Calculated properties

β-silicon carbide, +2% uniaxial strain along [110] by PET-MAD-S 1.6 (machine-learned potential) -> volume 10 Å³ per atom [experiment: unstrained SiC (F-43m): volume = 10.35 Å³/atom (diffraction)]
Mg₂Co₃Ni₃C₂ (P4̄m2) by DFT-PBEsol -> density of states within about 0.2 eV of the Fermi level 0.619 states/eV per atom
rutile tin dioxide (P4₂/mnm), +1% biaxial strain in the (001) plane by rigid-ion Morse (force field) -> volume 12 Å³ per atom [experiment: unstrained SnO2 (P42/mnm): volume = 11.92 Å³/atom (diffraction)]
GeSi2O6 (C2), +1.5% biaxial strain in the (001) plane, other dimensions held by DFT-PBE -> mean distance to the nearest neighbour 1.646 Å, shortest distance from Si to its first shell of neighbours 1.628 Å, longest distance from Si to its first shell of neighbours 1.637 Å
SnMgTiTe₄ (R3m) by rVV10 -> formation energy -0.5 eV per atom
sodium indate (NaInO₂) (P4mm) by SevenNet-l3i5 (machine-learned potential) -> volume 15 Å³ per atom
EuCo2Al9 (P6/mmm), +4.5% uniaxial strain along [1-100] by MACE-MPA-0 (machine-learned potential) -> energy relative to the unstrained cell 9.868 meV/atom, uniaxial stress, positive in tension 4.060 GPa
GaAlAsSb (R3m) by PBE+D3 -> volume 27 Å³ per atom
CaHf₄O₈ (R3̄m) by DFT-r2SCAN -> density of states within about 0.4 eV of the Fermi level 0.288 states/eV per atom
BaAg₂GeS₄ (I4̄2m), +1% biaxial strain in the (001) plane by PET-OMat-S+D3(BJ) (machine-learned potential) -> volume 23 Å³ per atom [experiment: unstrained BaAg2GeS4 (I-42m): volume = 23.36 Å³/atom (diffraction)]
RuCoNiSi₆ (Imm2) by PET-OMat-S (machine-learned potential) -> shear modulus (Hill average) 42.87 GPa, Young's modulus (Hill average) 118.2 GPa
PtInSn (F-43m) by PET-MAD-S 1.6 (machine-learned potential) -> formation energy -0.6 eV per atom